How well do first-principles methods describe In2MoO4(TeO3)2 (P21/c)?

Volume: expt.: 13.66 Å³/atom (293 K, diffraction) | calculated: r2SCAN meta-GGA 13.86 Å³/atom; r2SCAN+rVV10 13.4 Å³/atom